First-principles data

GGA-PBEsol run on scheelite-type AgReO₄ finished: bulk elastic modulus = 49 GPa [experiment: bulk modulus 31 GPa]
TPSS run on Mg₄GeSe₅ (space group I4/m), (001)-plane biaxial strain: +1.5% finished: calculated band-gap energy = 1.23 eV
rVV10 run on ZrHf₂SSe₅ (space group P3m1) finished: bulk elastic modulus = 36 GPa
r2SCAN meta-GGA run on BaSI (space group Immm) finished: calculated direct gap E_g,dir = 2.701 eV
r2SCAN+SOC run on Ti₃N (space group P6₃22) finished: volume = 13.8 Å3/atom
r2SCAN meta-GGA run on LiAgLuBiTe4 (space group P2/m) finished: D_calc = 7.202 g cm⁻³, average nearest-neighbor distance ⟨d_NN⟩ = 3.046 Å, unit-cell edge length a = 7.514 Å, unit-cell parameter b = 4.348 Å, cell parameter along the c axis = 7.579 Å, conventional unit cell angle β = 110.0 degrees
PET-MAD-S 1.6 (machine-learned potential) run on RhCu₃ (space group Pmm2) finished: G_Hill = 64.54 GPa, Young's modulus (Voigt–Reuss–Hill average) = 170.3 GPa, Voigt-Reuss-Hill Poisson ratio ν_VRH = 0.319, isotropic aggregate V_P = 4.931 km/s, transverse elastic wave velocity in the polycrystal = 2.543 km/s, Debye temperature from elastic constants = 368.1 K
GGA-PBEsol run on Cd5S3Te2 (space group Imm2) finished: Debye temperature from elastic constants = 190.1 K
HSEsol run on TaB (space group Cmcm), +1.6% biaxial strain in the (001) plane finished: volume = 11.3 Å3/atom [experiment: unstrained TaB (Cmcm): volume 11.21 Å³/atom (diffraction)]
TASK run on Na2RuO2Cl4 (space group I4/mmm) (remark: doubtful) finished: harmonic mean of the directional hole effective masses = 2.384 m₀
GGA-PBEsol run on NbRu5Al4 (space group P4/mmm) finished: stiffness matrix element C33 = 367.4 GPa, stiffness matrix element C44 = 114.5 GPa, Voigt-Reuss-Hill Poisson ratio ν_VRH = 0.284, isotropic aggregate V_P = 6.613 km/s, transverse elastic wave velocity in the polycrystal = 3.633 km/s, Debye temperature from elastic constants = 503.7 K
HSE06 hybrid DFT run on CsRbPb₂STe₂ (space group Cm), [001]–[010] shear strain: +1.8% finished: calculated band-gap energy = 1.36 eV
GGA-PBEsol run on ordered NbW₀.₅Mo₀.₅ (space group Cmm2) finished: volume = 16.4 Å3/atom
r2SCAN meta-GGA run on Zn₃CdO₂S₂ (space group C2), +3% (001) biaxial strain, out-of-plane dimension fixed (remark: without LO-TO splitting) finished: highest Γ-point phonon frequency = 424 1/cm
DFT-LDA run on Cu2CdGeS2Se2 (space group Fmm2), -3.6% biaxial strain in the (001) plane finished: volume = 19.9 Å3/atom
vdW-DF2 run on V₂MoRh (space group Fm3̄m) finished: electronic density of states near the Fermi level (within about 0.2 eV) = 1.615 states/eV per atom
rVV10 run on Zr2SnSe3Te3 (space group P3m1) (remark: doubtful) finished: electronic density of states near the Fermi level (within about 0.2 eV) = 0.315 states/eV per atom
SOGGA run on Mg₃BAsO₃ (space group P6₃/mmc) (remark: doubtful) finished: orientationally averaged electronic relative permittivity ε_r,∞ = 8.165, long-wavelength index of refraction (isotropic average) = 2.857
PET-MAD-S 1.6 (machine-learned potential) run on Hg₃Zn₂S₄Te (space group R3m) finished: stiffness matrix element C44 = 14.94 GPa, Voigt-Reuss-Hill Poisson ratio ν_VRH = 0.358, isotropic aggregate V_P = 3.487 km/s, transverse elastic wave velocity in the polycrystal = 1.639 km/s, Debye temperature from elastic constants = 187.4 K
r2SCAN meta-GGA run on K₄BeAs₂ (space group R3̄m) finished: formation energy = -0.56 eV atom⁻¹
GGA-PBEsol run on La₃ZnCd₂ (space group P4/mmm), lattice parameters set to La₃ZnIn₂ values finished: calculated band-gap energy = 0.00 eV
r2SCAN+D3(BJ)-ATM run on Sr₃Bi₂Se₆ (space group R3̄m), under uniaxial strain of -1.5% in the [11̄00] direction, other dimensions fixed finished: E_strain = 1.774 meV per atom, uniaxial tensile stress (negative in compression) = -1.286 GPa
HSE06 hybrid DFT run on In₂Al₂PAs₃ (space group P3m1), (101̄0)-plane biaxial strain: -1.2% finished: calculated direct gap E_g,dir = 1.627 eV, E_strain = 3.165 meV per atom, mean in-plane stress σ_∥ (positive = tensile) = -1.713 GPa
AM05 run on Ba₄Mg₂BiAsSb₂ (space group Pm) (remark: doubtful: it includes the strain energy of another functional's geometry) finished: formation energy = -0.87 eV atom⁻¹